Calculated properties

With DFT-LDA, we obtain for Ti8Ni3Ag in P4/mmm a density of states within about 0.4 eV of the Fermi level of 0.847 states/eV per atom.
Calculations on kesterite copper zinc silicon sulfide in I-4 with PET-OMat-S (machine-learned potential) yield a volume of 18 Å³/atom. Experiment gives Cu2ZnSiS4 (Pmn21) a volume of 18.26 Å³/atom (296 K, diffraction).
Calculations on MnCoFe2 in P4/mmm (under uniaxial strain of +0.75% in the [001] direction) with rSCAN yield a magnetic moment of 2.0 μB/atom.
With HSE06 hybrid DFT, we obtain for PbZrTi2O7 in P21/m (in the PbHf2ZrO7 lattice) a theoretical smallest direct gap of 4.183 eV.
Calculations on ZrPt6Ag in P4/mmm (+1.2% biaxial strain in the (001) plane) with r2SCAN meta-GGA yield a density of states within about 0.2 eV of the Fermi level of 0.863 states/eV per atom, an energy relative to the unstrained cell of 3.565 meV/atom and a mean in-plane stress, positive in tension of 2.862 GPa.
Calculations on PdNiCuSn in Pmmm (+1.2% shear strain between [001] and [010]) with HSE06 hybrid DFT yield a density of states within about 0.2 eV of the Fermi level of 0.312 states/eV per atom, a mean Fermi velocity of 7.892 10⁵ m/s, an energy relative to the unstrained cell of 0.475 meV/atom and a shear stress of 0.877 GPa.
Calculations on Mg3Y4Ag in P4/mmm with HSE06 hybrid DFT yield a density of states within about 0.2 eV of the Fermi level of 0.682 states/eV per atom.
With rSCAN, we obtain for PtCu3 in P4/nmm a density of states within about 0.2 eV of the Fermi level of 0.440 states/eV per atom.
Calculations on Mg3ZnSTeSe2 in Amm2 with B1WC yield a volume of 26 Å³/atom.
Calculations on La2Pd4GaAl3 in P-4m2 (-3.6% uniaxial strain along [001]) with LDA+SOC yield a volume of 19 Å³/atom.
Calculations on CoPt4Ni3Si4 in Pm with SevenNet-0 (machine-learned potential) yield a shear modulus (Hill average) of 26.94 GPa, a Young's modulus (Hill average) of 77.49 GPa, a Poisson's ratio (Hill average) of 0.438, a longitudinal speed of sound in a polycrystal of 4.512 km/s, a transverse speed of sound in a polycrystal of 1.494 km/s and an elastic Debye temperature of 215.6 K.
Calculations on TlGaSSe in P3m1 (+2.25% [1-100] uniaxial strain, lateral dimensions fixed) with LMBJ yield a theoretical smallest direct gap of 0.945 eV.
With BEEF-vdW, we obtain for InAl3N2As2 in Cmm2 a volume of 17 Å³/atom.
Calculations on ZrRuFeGe in F-43m with HSE06 hybrid DFT yield an onset of strong absorption (10 per μm) of 1.944 eV, a reflectance at 589 nm of 50.35 %, a refractive index at 589 nm of 5.764, an extinction coefficient at 589 nm of 0.827, a refractive index at 193 nm of 2.122 and an extinction coefficient at 193 nm of 3.191.
Calculations on BaPd2Sb2 in I4/mmm (under uniaxial strain of +1.2% in the [100] direction) with MS-B86bl yield a volume of 25 Å³/atom.
With N12, we obtain for AgZn5 in Cmmm (ε_biax = -2.4% in the (001) plane) a density of states within about 0.2 eV of the Fermi level of 0.302 states/eV per atom.
Calculations on HfCo2Sn in P42/mmc (magnetic moments reversed on every other (110) plane) with r2SCAN meta-GGA (remark: doubtful: it includes the strain energy of another functional's geometry) yield an energy relative to the ferromagnetic start of 189.6 meV per Co atom.
Calculations on YZnIn in P-62m with PET-MAD-S 1.6 (machine-learned potential) yield a volume of 23 Å³/atom.
With DFT-LDA, we obtain for Mo4Co4SiGe3 in P-43m a magnetic moment of 0.2 μB/atom.
Calculations on Mo2RhNi in Pmmn with r2SCAN meta-GGA yield a density of states within about 0.2 eV of the Fermi level of 0.637 states/eV per atom.
With TM, we obtain for Cr4Zn2CAs in P-3m1 (remark: doubtful: it includes the strain energy of another functional's geometry) a formation energy of 0.1 eV/atom.
Calculations on Sc4SnSe3 in Cmmm (on the lattice of Sc4GeSe3) with optB88-vdW yield a theoretical band gap of 0.0 eV.
With r2SCAN meta-GGA, we obtain for Pb3CdSe4 in I4/mmm (ordered I4/mmm structure) a density of 7.799 g/cm³, a mean distance to the nearest neighbour of 2.954 Å, a lattice constant a of 6.092 Å and a lattice constant c of 24.09 Å.
Calculations on Bi4Sb2Se9 in Cm with HSE06+D3(BJ) yield a theoretical smallest direct gap of 0.640 eV.